TiZnN2 (space group I-42d) (constrained to the ZnHfN2 lattice) was studied in DFT-HSE06, where its calculated energy gap equals 2.64 eV.
CuAlCo3W (space group I4/mmm) was studied in DFT-HSE06 (remark: doubtful: it relaxed to a cell whose proportions differ from the given one's by over 8%), where its calculated energy gap equals 0.00 eV.
Within DFT-PBEsol, YCuRh2C (space group P4/mmm) is found to have a calculated energy gap of 0.00 eV.
Within HISS+SOC, ZnFr4P2 (space group R-3m) is found to have a calculated energy gap of 1.11 eV.
GaAl3Sb4 (space group Pmm2) was studied in evGW0@r²SCAN, where its calculated energy gap equals 1.56 eV.
SnSrS3 (space group R-3c) (constrained to the BaSnS3 lattice) was studied in DFT-HSE06, where its calculated energy gap equals 0.88 eV.
Within DFT-HSE06, Ni3Ba2 (space group P-3m1) is found to have a calculated energy gap of 0.00 eV.
Within rVV10, PtZr2S6 (space group P-3m1) (under uniaxial strain of +3% in the [1-100] direction, other dimensions fixed) is found to have a calculated energy gap of 0.57 eV.
Within HSE12, AlRb2H5 (space group P4/mmm) (constrained to the Cs2AlH5 lattice) is found to have a calculated energy gap of 3.33 eV.
Within rSCAN, CuWTa2 (space group Fm-3m) is found to have a calculated energy gap of 0.00 eV.
Within HSEsol+SOC, GaMg3La4 (space group R-3m) is found to have a calculated energy gap of 0.00 eV.
Sr2Ca2SbBiO (space group I4mm) (under uniaxial strain of +2% in the [001] direction, other dimensions fixed) was studied in WC, where its calculated energy gap equals 0.81 eV.
RbCs3I4 (space group Cmmm) (constrained to the Cs3RbBr4 lattice) was studied in DFT-HSE06, where its calculated energy gap equals 5.15 eV.
SrAg5 (space group P6/mmm) (+1.5% biaxial strain in the (11-20) plane) was studied in SCAN+rVV10, where its calculated energy gap equals 0.00 eV.
Within HLE16, TaBa2KO5 (space group Immm) is found to have a calculated energy gap of 3.43 eV.
AlInZnSe3Te (space group P1) was studied in evGW@r²SCAN, where its calculated energy gap equals 2.64 eV.
rutile GeO2 (space group P42/mnm) (+4.5% shear strain between [001] and [100]) was studied in DFT-HSE06, where its calculated energy gap equals 3.83 eV. When unstrained GeO2 (rutile, P42/mnm) is measured, the band gap is 4.68 eV (10 K, optical absorption).
Nb3MoRu2 (space group Cmmm) (-1.5% biaxial strain in the (001) plane) was studied in LAK, where its calculated energy gap equals 0.00 eV.
CsRb2At3 (space group P-3m1) (+1% biaxial strain in the (0001) plane) was studied in DFT-HSE06, where its calculated energy gap equals 3.89 eV.
Hg5S2Te3 (space group I-4m2) was studied in DFT (LDA), where its calculated energy gap equals 0.00 eV.
Within HLE16, CoPS (space group P213) is found to have a calculated energy gap of 0.76 eV. In the lab, CoPS (pyrite-type derivative, tetragonal) shows a band gap of 0.4 eV (298 K).
MgCdSSe (space group P63mc) was studied in HISS, where its calculated energy gap equals 2.78 eV.
Within optB86b-vdW, Zn5TeSe4 (space group Immm) is found to have a calculated energy gap of 0.00 eV.
VHfS2Te2 (space group P-3m1) (constrained to the HfSnS2Te2 lattice) was studied in r²SCAN+rVV10, where its calculated energy gap equals 0.00 eV.